According to MS-PBEl, orthorhombic Cu2Gd in Imma has a calculated band gap of 0.00 eV.
At the HSE06+D3(BJ) level, CdI2-type zirconium(IV) telluride (remark: doubtful: it includes the strain energy of another functional's geometry) shows an energy of formation of -1.02 eV per atom. As measured, ZrTe2 (P-3m1) has a formation enthalpy of -294.1 kJ/mol (powder, 298.15 K, fluorine combustion calorimetry).
At the DD-RSH-CAM level, KNbO3 in P4mm shows a calculated band gap of 3.83 eV.
According to PBEsol+DMFT, hexagonal CHfNbS in P-6m2 has a largest lasting moment of a d shell in the paramagnet of 0.092 μB, a largest instantaneous moment of a d shell of 1.682 μB and a mass enhancement of the quasiparticles of 1.064.